Simulation summary

Calculations on Pt$_{5}$Au$_{3}$ (I4/mmm) with LDA (VWN) yield a density of states within about 0.4 eV of the Fermi level of 0.946 states/eV per atom.
With r²SCAN+D3(BJ), we obtain for Sb3GaSeS3Te2 (Cm) a volume of 27 Å³ per atom.
With PBEsol, we obtain for rutile MgF2 (P42/mnm) a volume of 11 Å³ per atom. As measured, it has a volume of 10.73 Å³/atom (diffraction).
With PBEsol, we obtain for a neutral S interstitial in Pb3Sn2S5 (C2/m) (30-atom cell, from the pure elements) (remark: doubtful) a formation energy of 1.5 eV.